DFT results

Compound  Space group  Case  experiment  Theory  Result
Cs2PtC2  P-3m1  -  volume 28.71 Å³/atom (diffraction)  DFT (r2SCAN)  volume 29.3 Å³/atom
RbAlPBr  No. 9  +1.5% biaxial strain in the (100) plane, other dimensions held  -  vdW-DF-C09  reciprocal of the direction-averaged inverse hole effective mass 1.826 m_0; strain energy 2.157 meV atom⁻¹; direction-averaged in-plane stress σip (positive for tension) 0.732 GPa
Ga4TeSe2S  No. 156  -4.5% biaxial strain in the (0001) plane  -  PBE+D3(BJ)  lattice strain Δd/d0 of the (0001) planes 2.868 %
ordered Mg0.5Cd0.5S  No. 156  -  -  HSE06@PBE  calculated energy gap 3.07 eV